Simulation summary

With DFT (PBEsol), we obtain for Ba2ZnS3 (Pnma) a hole mass (harmonic mean over directions) of 0.675 m_e.

Calculations on AlHfTi2N4 (P2/m) with PET-OMat-S (machine-learned potential) yield a bulk modulus of 250 GPa.

Calculations on Cu5V (Cmmm, orthorhombic) with DFT (PBEsol) yield a formation energy of 0.15 eV/atom.

Calculations on Ag2Rh4Sc2B (I4/mmm, tetragonal) with HSE06 hybrid DFT yield a theoretical band gap of 0.00 eV.

With HSE06 hybrid DFT, we obtain for CuV6TeSe (P-6, hexagonal) a theoretical band gap of 0.00 eV.

With r2SCAN meta-GGA, we obtain for Zr2Ni4GaSb (P-3m1) (-2% uniaxial strain along [1-100]) a lattice constant a of 4.079 Å, a lattice constant c of 8.228 Å, a density of 8.411 g/cm³, a mean distance to the nearest neighbour of 2.512 Å, a shortest distance from Sb to its first shell of neighbours of 2.503 Å and a longest distance from Sb to its first shell of neighbours of 2.518 Å.

With B3PW91, we obtain for Ta2ZnO6 (P4_2/mnm, tetragonal) ((100) in-plane biaxial strain of +1%) a theoretical smallest direct gap of 4.677 eV and a median energy of the optical transitions of 8.979 eV. When unstrained Ta2ZnO6 (Pbcn) is measured, the band gap is 4.36 eV.

Calculations on WO3 (P4/nmm) with DFT-LDA yield a volume of 13.5 Å³/atom. Experimentally, it has a volume of 13.83 Å³/atom (diffraction).